DFT results

At the r2SCAN meta-GGA level, monoclinic Pt$_{4}$CuAl (C2/m, No. 12) shows a volume of 14 Å³/atom.
As measured, TlSbO3 (P6322) has a volume of 17.40 Å³/atom (diffraction). At the rev-vdW-DF2 level, rhombohedral TlSbO$_{3}$ (R$\bar{3}$, No. 148) shows a volume of 18 Å³/atom.